Computed values

crystal & symmetry & system & theory & remark & result & observed \\
\hline
NbSe & #129 & - & SevenNet-0 (machine-learned potential) & doubtful: it relaxed to a cell whose proportions differ from the given one's by over 8% & elastic constant C$_{11}$ 124.3 GPa; elastic constant C$_{12}$ 42.62 GPa; elastic constant C$_{13}$ -6.42 GPa; elastic constant C$_{33}$ 10.61 GPa; elastic constant C$_{44}$ -6.25 GPa & - \\
Bi$_4$Sc$_5$Te & #71 & on the lattice of Sc5Bi4Se & r²SCAN & - & nearest-neighbor distance averaged over all atoms 2.946 angstrom; average of the 6 shortest interatomic distances from the Te site 2.964 angstrom & - \\
β-BiFeO$_3$ & #62 & - & r²SCAN & not the ground state & calculated bandgap energy 0.2 eV & - \\
CoNi$_3$Ru$_2$Si$_6$ & #99 & - & r²SCAN & - & mean atomic volume 12 Å³/atom & - \\
MgZnSeTe & R3m & - & WC & - & CBM effective mass 0.10 m_0 & - \\
TeTi$_3$ & #223 & +2% uniaxial strain along [001] & WC & - & near-Fermi-level density of states (DOS, window half-width ≈ 0.2 eV) 1.529 states/eV per atom & - \\
AgNi$_2$Pt$_4$ & #44 & - & PET-OMat-S (machine-learned potential) & - & G$_{Hill}$ 57.39 GPa; Young's modulus E in the Hill approximation 156.1 GPa; VRH Poisson's ratio 0.360; longitudinal wave speed c$_L$ in a polycrystal 4.019 km/s; transverse sound velocity v$_t$ of the polycrystalline aggregate 1.878 km/s; Debye temperature Θ$_D$ from the average sound velocity 257.2 K & - \\
AgCa$_4$Pt & #15 & - & PET-OMat-S (machine-learned potential) & - & mean atomic volume 31 Å³/atom & - \\
Ca3MnBi2O9 & P-3m1 & - & CHGNet 0.3.0 (machine-learned potential) & without LO-TO splitting & highest-frequency Γ mode without LO–TO splitting 555 1/cm & - \\
In$_2$O$_7$Si$_2$ & #14 & - & vdW-DF-cx & doubtful: it includes the strain energy of another functional's geometry & heat of formation -2.3 eV/atom & - \\
GeHf$_3$Nb$_3$Si$_2$ & #189 & - & PET-OMat-S (machine-learned potential) & - & lowest zone-centre optic mode frequency (negative when imaginary) 86.95 1/cm & - \\
Zn2Gd & Fd-3m & -1% uniaxial strain along [110] & GGA-PBEsol & - & calculated bandgap energy 0.0 eV & - \\
Hg$_4$MgS$_2$Se$_3$ & #44 & - & PET-MAD-S 1.6 (machine-learned potential) & - & lowest zone-centre optic mode frequency (negative when imaginary) 20.69 1/cm & - \\
F$_6$FeRb & #166 & spins 120° spiral & LDA+U & - & largest atomic spin magnetic moment 2.495 μ_B; energy referenced to the calculation started from parallel spins -1.024 meV per Fe atom & - \\
AuCuGaAl & F-43m & - & r²SCAN & - & density ρ 9.882 g/cm³; nearest-neighbor distance averaged over all atoms 2.691 angstrom; a-axis lattice constant 6.215 angstrom; average of the 8 shortest interatomic distances from the Au site 2.691 angstrom & - \\
F$_6$PbRbRh & #216 & - & PBEsol+DMFT & - & calculated bandgap energy 3.8 eV & - \\
AlInS$_6$Si$_2$ & #149 & - & rev-vdW-DF2 & - & heat of formation -0.8 eV/atom & - \\
cubic CdCl$_3$Rb & #221 & - & HSE & doubtful: it includes the strain energy of another functional's geometry & heat of formation -1.6 eV/atom & CdCl3Rb (Pnma): formation enthalpy -856.3 kJ/mol (by solution calorimetry) \\
GaO$_6$Y$_3$ & #36 & +2.4% uniaxial strain along [100] & r²SCAN & - & mean atomic volume 13 Å³/atom & - \\
Mg2MnCdSeTe3 & Pm & on the lattice of Mg2CdHgSeTe3 & LDA & - & calculated bandgap energy 0.9 eV & - \\
hexagonal SrNiO3 & P63/mmc & +0.8% biaxial strain in the (11-20) plane & GGA-PBEsol & - & strain energy E$_s$ 1.087 meV per atom; direction-averaged in-plane stress σ$_{ip}$ (positive for tension) 1.840 GPa & - \\
Co$_3$Ni$_5$ & #123 & - & HSE & - & near-Fermi-level density of states (DOS, window half-width ≈ 0.2 eV) 0.328 states/eV per atom; spin polarization around the Fermi energy -39.69 %; largest atomic spin magnetic moment 2.108 μ_B & - \\
Pt$_2$SSe$_5$Zr & #156 & - & LDA & - & mean atomic volume 20 Å³/atom & - \\
KNbO3 & Amm2 & at 10 GPa & RS-DDH & - & calculated lowest direct bandgap 4.182 eV & - \\
Mo$_2$NbO$_6$Ti & #146 & at 10 GPa & r²SCAN & - & a-axis lattice constant 4.860 angstrom; c lattice constant 15.54 angstrom; density ρ 6.718 g/cm³; nearest-neighbor distance averaged over all atoms 2.002 angstrom; smallest first-neighbour distance of titanium 1.941 angstrom; distance from Ti to its farthest first-shell neighbor 2.064 angstrom & - \\
EuO$_6$SrTi$_2$ & #121 & +1.5% biaxial strain in the (001) plane & OFR2 & - & net magnetic moment μ 0.7 Bohr magnetons per atom & - \\
Ag$_2$MnRh$_5$ & #139 & - & r²SCAN & not the ground state & calculated bandgap energy 0.0 eV & - \\
FH$_5$Rb$_2$Si & #107 & - & GGA-PBEsol & - & CBM effective mass 0.57 m_0 & - \\
Si$_8$TaW$_3$ & #12 & +1.2% shear strain between [001] and [010] & r²SCAN & - & nearest-neighbor distance averaged over all atoms 2.614 angstrom; smallest first-neighbour distance of tantalum 2.630 angstrom; distance from Ta to its farthest first-shell neighbor 2.653 angstrom & - \\
MoPt$_4$ & #87 & +1.2% biaxial strain in the (001) plane & GGA-PBEsol & - & mean atomic volume 15 Å³/atom & - \\
SY & #194 & started as wurtzite & r²SCAN & - & density ρ 3.912 g/cm³; nearest-neighbor distance averaged over all atoms 2.688 angstrom; a-axis lattice constant 4.656 angstrom; c lattice constant 5.471 angstrom; shortest Y–X distance (X any atom) 2.688 angstrom & SY (cubic, Fm-3m): density 4.95 g/cm³ (theoretical density) \\
BCuTi & #164 & - & TPSS & - & near-Fermi-level density of states (DOS, window half-width ≈ 0.2 eV) 0.470 states/eV per atom & - \\